Formula, Space group, Case, experiment, Functional, Result
NbTi2Zr2N5, Immm, (100) in-plane biaxial strain of +1.5%, -, PBEsol, calculated band-gap energy 0.0 eV
akimotoite (MgSiO3), R-3, +1.5% biaxial strain in the (0001) plane, unstrained MgSiO3 (R-3): volume = 8.75 Å³/atom (diffraction), PBE, volume per atom 9 Å^3/atom